{"compound": "ordered Mg2.5Cd2.5Y", "space_group": "Pmmm", "system": "1:1 superlattice", "method": "PET-OMat-S (machine-learned potential)", "average volume per atom [Å³ per atom]": 23.5}
{"compound": "Ni2MnHfLu", "space_group": "Pmmn", "system": "2:2 superlattice", "method": "N12", "remark": "doubtful: it relaxed to a cell whose proportions differ from the given one's by over 8%", "average volume per atom [Å³ per atom]": 15.8}
{"compound": "ordered InAs0.5P0.5", "space_group": "P4/mmm", "system": "3:3 superlattice", "method": "DFT-PBEsol", "average volume per atom [Å³ per atom]": 21.5}
{"compound": "Ga2CuNi3TiHf", "space_group": "P3m1", "system": "2:2 superlattice", "method": "DFT (r2SCAN)", "average volume per atom [Å³ per atom]": 13.8}
{"compound": "IrBaS2", "space_group": "Cmcm", "method": "DFT (r2SCAN)", "average volume per atom [Å³ per atom]": 24.9}
{"compound": "Ru2Ge", "space_group": "Pnma", "method": "MACE-MPA-0 (machine-learned potential)", "average volume per atom [Å³ per atom]": 14.1}
{"compound": "ZnCdTaN3", "space_group": "Cm", "system": "2 + 2 superlattice", "method": "DFT (r2SCAN)", "average volume per atom [Å³ per atom]": 14.0}
{"compound": "SnZrS2Se2", "space_group": "Cm", "method": "rVV10", "average volume per atom [Å³ per atom]": 25.5}
{"compound": "Zr6SnPb", "space_group": "P-3m1", "system": "2 + 2 superlattice", "method": "PET-OMat-S (machine-learned potential)", "average volume per atom [Å³ per atom]": 22.6}
{"compound": "ZnTi2O", "space_group": "Cmcm", "method": "DFT-PBEsol", "average volume per atom [Å³ per atom]": 12.3}
{"compound": "MoWBC2", "space_group": "Imm2", "system": "3 + 3 superlattice", "method": "DFT (r2SCAN)", "average volume per atom [Å³ per atom]": 9.3}
{"compound": "ordered PbSnTe0.5S0.5Se", "space_group": "Cm", "system": "2:2 superlattice", "method": "rev-vdW-DF2", "average volume per atom [Å³ per atom]": 28.6}
{"compound": "Ta2MoHfO8", "space_group": "P2/m", "system": "1:1 superlattice", "method": "rev-vdW-DF2", "average volume per atom [Å³ per atom]": 12.9}
{"compound": "Zr2Hf2C", "space_group": "P4/mmm", "system": "1:1 superlattice", "method": "BEEF-vdW", "average volume per atom [Å³ per atom]": 19.4}
{"compound": "Hf4AgHgN2", "space_group": "P-6m2", "system": "1 + 1 superlattice", "method": "PET-OMAD-S (machine-learned potential)", "average volume per atom [Å³ per atom]": 15.8}
{"compound": "Sr3CaCu2Sb2", "space_group": "P-4m2", "method": "hybrid DFT (HSE06)", "average volume per atom [Å³ per atom]": 29.3}
{"compound": "LaAuO3", "space_group": "Ama2", "experiment": "LaAuO3 (Pbcm): volume = 15.02 Å³/atom (diffraction)", "method": "MACE-MPA-0 (machine-learned potential)", "average volume per atom [Å³ per atom]": 15.6}
{"compound": "GdNiSn", "space_group": "P63/mmc", "experiment": "GdNiSn (Pnma): volume = 20.76 Å³/atom (diffraction)", "method": "DFT-PBEsol", "average volume per atom [Å³ per atom]": 20.3}
{"compound": "ordered Ba0.5Sr0.5CuGe2", "space_group": "C2/m", "system": "2:2 superlattice", "method": "DFT-PBEsol", "average volume per atom [Å³ per atom]": 21.1}
{"compound": "chromium monocarbide (CrC)", "space_group": "P63/mmc", "method": "DFT-PBEsol", "average volume per atom [Å³ per atom]": 8.1}
{"compound": "aluminum arsenide (AlAs)", "space_group": "P42/mnm", "experiment": "AlAs (F-43m): volume = 22.67 Å³/atom (diffraction)", "method": "PET-OMAD-S (machine-learned potential)", "average volume per atom [Å³ per atom]": 24.0}
{"compound": "AuNi3", "space_group": "C2/m", "method": "DFT-PBEsol", "average volume per atom [Å³ per atom]": 12.2}
{"compound": "Hf4Ir3Rh3", "space_group": "Cmme", "system": "2 + 2 superlattice", "method": "PET-OMAD-S (machine-learned potential)", "average volume per atom [Å³ per atom]": 16.5}
{"compound": "ordered SrYO2I0.5Br0.5", "space_group": "P4mm", "system": "1:1 superlattice", "method": "DFT-PBEsol", "average volume per atom [Å³ per atom]": 21.2}
{"compound": "L10 CoNi", "space_group": "P4/mmm", "system": "1 + 1 superlattice", "method": "DFT-PBEsol", "average volume per atom [Å³ per atom]": 10.4}
{"compound": "Ni3Cu3MoTa", "space_group": "P-6m2", "system": "1:1 superlattice", "method": "DFT-PBEsol", "average volume per atom [Å³ per atom]": 12.2}
{"compound": "ordered Zr0.5Hf0.25Ti0.25Si", "space_group": "Pm", "system": "1:1 superlattice", "method": "PET-MAD-S 1.6 (machine-learned potential)", "average volume per atom [Å³ per atom]": 16.8}
{"compound": "BiMg2Sr2Sb", "space_group": "I4mm", "system": "1:1 superlattice", "method": "PET-OMat-S (machine-learned potential)", "average volume per atom [Å³ per atom]": 30.8}
{"compound": "PtNb4", "space_group": "R-3m", "method": "PET-MAD-S 1.6 (machine-learned potential)", "average volume per atom [Å³ per atom]": 17.5}
{"compound": "wurtzite zinc sulphide", "experiment": "volume = 19.81 Å³/atom (diffraction)", "method": "DFT (r2SCAN)", "average volume per atom [Å³ per atom]": 19.6}
{"compound": "AuPd3NiFe", "space_group": "Pmmm", "system": "1:1 superlattice", "method": "EAM (force field)", "average volume per atom [Å³ per atom]": 14.1}
{"compound": "BiRhS", "space_group": "P213", "method": "DFT-PBEsol", "average volume per atom [Å³ per atom]": 19.2}